DFT results

When PbZnSiS₄ [R3m, no. 160] is calculated with LDA, the volume per atom is 21.5 A^3/atom.
When Ta₂NbMoP₄ [P3m1, no. 156] (+4.5% isotropic strain within the (0001) plane) is calculated with PET-OMAD-S (machine-learned potential), the volume per atom is 15.9 A^3/atom.
When Ga₃AlN₃Sb [Pmm2, no. 25] is calculated with LDA, the volume per atom is 15.1 A^3/atom.
In the lab, LaInO3 (Pnma) shows a volume of 13.97 Å³/atom (295 K, diffraction). When cubic perovskite LaInO₃ is calculated with SevenNet-0+D3(BJ) (machine-learned potential), the volume per atom is 14.3 A^3/atom.
When RuCuAl12 [Amm2] (at 10 GPa) is calculated with GGA-PBEsol, the maximum distance from Ru to its first-shell neighbors is 2.587 Å and the volume change is -7.980 %.
When GaAlBP3 [C2221] is calculated with MACE-MPA-0 (machine-learned potential), the compression modulus is 88 GPa.
When W2Mo2S3Se5 [Pm] (+1.2% biaxial strain in the (001) plane) is calculated with PBE+D3(BJ), the calculated VBM–CBM gap is 0.71 eV.
In experiments on HfO2 (phase not stated), the density is 10 g/cm³. When rutile HfO₂ is calculated with GGA-PBEsol, the mass per unit volume is 9.335 g cm⁻³, the mean nearest-neighbour (NN) spacing is 2.084 Å and the unit cell dimension c is 3.210 Å.
We ran GGA-PBEsol on SiO₂ [I4₁/amd, no. 141] (remark: doubtful) and found that its ΔE (vs. P1 phase) is 90.92 meV/atom.
We ran MACE-MPA-0 (machine-learned potential) on HfNiSi₂ [Pmn2₁, no. 31] (uniaxially strained by +1.5% along [100]) and found that its elastic strain energy is 1.541 meV/atom and its uniaxial tensile stress (negative in compression) is 2.287 GPa.
We ran GGA-PBE on a free-standing 2D crystal of MoSSe (remark: doubtful) and found that its E_vac − EF is 5.06 eV.
Experimentally, ZnO (P63mc) has a shear modulus of 44.2 GPa (zincite, polycrystal, 298 K, 99% dense, ultrasonic interferometry), a Young's modulus of 123.5 GPa (polycrystal, 298 K), a transverse speed of sound of 2.95 km/s (zincite) and a Debye temperature of 419.1 K (wurtzite, 298 K, from elastic constants, Hill average of single-crystal elastic constants, ultrasonic pulse). We ran PBE+D3(BJ) on zincite (ZnO) and found that its arithmetic mean of the Voigt and Reuss shear moduli is 39.18 GPa, its modulus of elasticity (Hill average) is 107.3 GPa, its total energy per atom referenced to the zinc-blende (B3) structure is -6.33 meV/atom, its polycrystalline transverse sound velocity is 2.654 km/s and its elastic Debye temperature θD is 387.4 K.
We ran HSE06 on Pb₂TiSnO₆ [Pmm2, no. 25] (+1.5% biaxial (001) strain at constant perpendicular cell length) and found that its calculated VBM–CBM gap is 3.23 eV.
We ran r2SCAN+D3(BJ) on Ba₂AuSbS₄ [Pmmm, no. 47] (under an applied pressure of 1.5 GPa) (remark: doubtful) and found that its density of states within about 0.2 eV of the Fermi energy is 0.281 states/eV per atom.
We ran GGA-PBE on TiNbRu₂ [P4/mmm, no. 123] and found that its lowest q = 0 optical phonon frequency ν_opt (minus sign if imaginary) is 132.9 cm⁻¹.
We ran GGA-PBE on In [Pm3̄m, no. 221] and found that its density of states within about 0.2 eV of the Fermi energy is 0.574 states/eV per atom, its mean magnitude of the group velocity on the Fermi surface is 12.89 10⁵ m/s, its stiffness matrix element C11 is 70.12 GPa, its stiffness matrix element C12 is 10.86 GPa and its stiffness matrix element C44 is -5.93 GPa.
We ran LDA on Mo₄Se₇Te [Pm, no. 6] (+1.5% isotropic strain within the (001) plane) (remark: doubtful) and found that its me* is 0.91 mₑ.
We ran GGA-PBE on Ag₂CuSn [Pm, no. 6] (uniaxially strained by -0.8% along [010]) and found that its lattice parameter a is 6.003 Å, its length of lattice vector b is 4.645 Å, its unit cell dimension c is 10.27 Å, its mass per unit volume is 9.235 g cm⁻³, its mean nearest-neighbour (NN) spacing is 2.831 Å and its minimum first-shell coordination distance d_min of Ag is 2.788 Å.
In experiments on GaP (F-43m), the electron mass is 0.25 m_e (n-type, cyclotron mass, B along [100], pulsed-field cyclotron resonance). We ran r²SCAN on zinc-blende GaP [F-43m] and found that its me* is 0.31 mₑ.
When Ag₂GaAlS₄ [I4̄, no. 82] (+2.4% isotropic strain within the (001) plane) is calculated with PET-OMAD-S (machine-learned potential) (remark: without LO-TO splitting), the top zone-centre optical mode is 420 cm⁻¹.
We ran PET-OMat-S (machine-learned potential) on GeSiO4 [I41md] and found that its volume per atom is 8.9 A^3/atom.
We ran GGA-PBEsol on GaAlBN3 [P3m1] (at 3 GPa) and found that its me* is 0.38 mₑ.
We ran PBE0 on PbSiP₂ [R3m, no. 160] (under an applied pressure of 8 GPa) and found that its calculated VBM–CBM gap is 0.00 eV.
When unstrained Ta2O5 (phase not stated) is measured, the band gap is 4.2 eV (300 K). We ran HSEsol on Ta₂O₅ [Pmm2, no. 25] (-3.6% uniaxial deformation along [010], cell otherwise fixed) and found that its calculated VBM–CBM gap is 3.60 eV.
When Sc2InN3 [I4/mmm] (-1.5% biaxial strain in the (001) plane) is calculated with GGA-PBE, the elastic strain energy is 6.604 meV/atom and the average in-plane stress (tensile positive) is -5.877 GPa.
When Cs₂AuAsBr₆ [Fm3̄m, no. 225] is calculated with GGA-PBE, the volume per atom is 33.9 A^3/atom.
We ran r²SCAN on SrFe₂ZrO₆ [P4/mmm, no. 123] (under an applied pressure of 16 GPa) and found that its net magnetization is 0.21 Bohr magnetons per atom.
We ran PW91 on LiBS2 [R3m] and found that its me* is 0.49 mₑ.
When AgSbF₄ [Cmmm, no. 65] is calculated with GGA-PBEsol, the volume per atom is 17.2 A^3/atom.
We ran r2SCAN+D3(BJ) on AlB₃N₄ [Imm2, no. 44] (under an applied pressure of 6 GPa) and found that its maximum distance from B to its first-shell neighbors is 1.509 Å and its volume change is -11.13 %.
Experiment gives InGaP2 (partially ordered, R3m) an electron mass of 0.08 m_e (film, from linear shift of interface free-electron to acceptor line in GaAs/InGaP2 heterostructure, magneto-photoluminescence). We ran LDA on CuPt-ordered InGaP₂ and found that its me* is 0.08 mₑ.
We ran SevenNet-l3i5 (machine-learned potential) on NaSb [P63/mmc] (started as NiAs type) and found that its ΔE (vs. P21/c phase) is 511.2 meV/atom.